Computed values

1. Ni3Ag3Sn2 (space group P-4m2), -1% isotropic strain within the (110) plane: LDA cell volume per atom 14.7 Å³/atom
2. InGa2N3 (space group P3m1): PBEsol θ_D from the mean sound velocity 499.0 K
3. elpasolite K2NaYF6: PET-MAD-S 1.6+D3(BJ) (machine-learned potential) cell volume per atom 16.3 Å³/atom
4. α-mercurous molybdate: PBEsol orientationally averaged effective hole mass (harmonic average) 0.523 mₑ
5. ordered AlAs0.5Sb0.5 (space group R3m), +1.5% isotropic strain within the (0001) plane: GW (G0W0@PBE) calculated min. direct gap 1.256 eV
6. ZrTiSiGe (space group Pmm2), under uniaxial strain of +3% in the [100] direction: PBEsol a 3.881 Å, cell parameter along the b axis 3.785 Å, unit cell dimension c 4.528 Å, mass density 5.988 g/cm^3, mean distance to the closest neighbouring atom 2.710 Å, shortest Ge–neighbor distance in the first coordination shell 2.710 Å
7. Ta2NbVC3 (space group R3m), under an applied pressure of 15 GPa: PBEsol D(E) averaged from about 0.2 eV below to about 0.2 eV above E_F 0.420 states/eV per atom
8. double perovskite Ba2MnMoO6 (space group Fm-3m): PBE mass density 6.259 g/cm^3, mean distance to the closest neighbouring atom 2.163 Å, a 8.211 Å [experimental value: a = 8.182 Å (diffraction)]
9. Hf2Ta3C5 (space group R-3m), under an applied pressure of 4.5 GPa: PBE D(E) averaged from about 0.2 eV below to about 0.2 eV above E_F 0.257 states/eV per atom
10. Sc2InHf2N5 (space group R-3m), under uniaxial strain of -2% in the [11-20] direction: MACE-MPA-0 (machine-learned potential) cell volume per atom 13.4 Å³/atom
11. ZnCdNb2O7 (space group Imma): r²SCAN formation energy from the elements -2.30 eV atom⁻¹
12. WPCl (space group P-6m2), in the unit cell of WPBr: PBE+D3(BJ) D(E) averaged from about 0.2 eV below to about 0.2 eV above E_F 0.897 states/eV per atom